crystal	symmetry	case	method	computed energy gap [eV]	experiment
Cu₃AsS₄	P-43m, #215	-	SCAN	0.0	Cu3AsS4 (Pmn21): band gap = 1.24 eV
Mn-Pd-Cu compound MnPd₄Cu₄	-	(110)-oriented slab, thickness t ≈ 11 Å (ordered-cell indices), Zn substitution at the outermost Cu sites	HSE06	0.0	-